First-principles data

| crystal | symmetry | functional | longitudinal elastic wave velocity [km/s] | shear wave velocity [km/s] | Debye temperature [K] | experiment |
|---|---|---|---|---|---|---|
| intermetallic LaTi2Al20 | Fd-3m | MS2 | 7.38 | 4.46 | 569 | - |
| hcp Zn | P63/mmc | OFR2 | 4.22 | 2.36 | 308 | longitudinal speed of sound = 4.11 km/s (hcp), transverse speed of sound = 2.41 km/s (polycrystal, 293 K), Debye temperature = 235 K (representative value) |
| cubic strontium fluoride | Fm-3m | DFT (r2SCAN) | 5.32 | 2.88 | 378 | longitudinal speed of sound = 5.208 km/s (fluorite, 300 K, Hill average of single-crystal constants, ultrasonic pulse), transverse speed of sound = 2.92 km/s (fluorite), Debye temperature = 380 K (from elastic constants, ultrasonic elastic constants at low temperature) |
| marokite (CaMn2O4) | - | AM05 | 6.35 | 3.74 | 554 | - |
| face-centered cubic platinum | - | OFR2 | 4.07 | 1.60 | 218 | longitudinal speed of sound = 3.96 km/s (polycrystal, 293 K), transverse speed of sound = 1730 m/s (293 K), Debye temperature = 225 K (fcc, 298 K) |
| LuNiC2 (lutetium nickel carbide) | Amm2 | vdW-DF2 | 5.30 | 3.02 | 426 | LuNiC2 (monoclinic CDW superstructure, Cm): Debye temperature = 500 K (single crystal, calorimetric, low temperature specific heat) |
| YNiSi3 (yttrium nickel silicide) | Cmmm | revPBE+D3 | 7.30 | 4.41 | 581 | Debye temperature = 466 K (orthorhombic Cmmm, single crystal, calorimetric, thermal relaxation calorimetry) |
| intermetallic AuIn2 | Fm-3m | vdW-DF2 | 2.12 | 0.964 | 104 | Debye temperature = 187 K (CaF2 type, calorimetric, from 1.4-4.2 K heat capacity, low-temperature calorimetry) |
| YNiGe3 (yttrium nickel germanide) | Cmmm | RPBE | 4.99 | 2.91 | 359 | Debye temperature = 236 K (from the heat capacity, on a single crystal) |
| A15 vanadium-gallium | - | vdW-DF3-opt2 | 5.38 | 1.51 | 215 | Debye temperature = 310 K (A15, calorimetric) |
| copper | Fm-3m | revTPSS | 5.29 | 2.64 | 386 | longitudinal speed of sound = 4.76 km/s (293 K, ultrasonic), transverse speed of sound = 2270 m/s (298 K, rolled), Debye temperature = 342 K (from elastic constants) |
| scheelite-type SrMoO4 | I41/a | optB88-vdW | 5.07 | 2.75 | 370 | longitudinal speed of sound = 5.106 km/s (298 K, Hill average from single-crystal elastic constants, ultrasonic pulse), transverse speed of sound = 2.712 km/s (Hill average from single-crystal elastic constants, ultrasonic pulse), Debye temperature = 252 K (scheelite, from elastic constants) |